First-principles data

* TlIn3Br4 (Cmmm): rev-vdW-DF2 volume 36.6 Å³ per atom
* 3R-WS2, sheared by +4.5% between the [11-20] and [0001] axes: rVV10 (remark: without LO-TO splitting) top optical phonon 412 cm⁻¹ [measured: WS2 (P63/mmc): highest zone-centre phonon 438 cm⁻¹ (at 300 K, by infrared reflectance, on a pressed pellet)]
* TiZn2Si (P4/mmm, no. 123), under biaxial strain of -1% in the (001) plane: LDA volume 13.2 Å³ per atom
* orthorhombic Cu2ZnSiS4, ε = +2.25% along [001], all other strain components zero: evGW0@r²SCAN theoretical band gap 2.35 eV [measured: unstrained Cu2ZnSiS4 (orthorhombic wurtz-stannite, Pmn21): optical gap 3.25 eV (optical band edge)]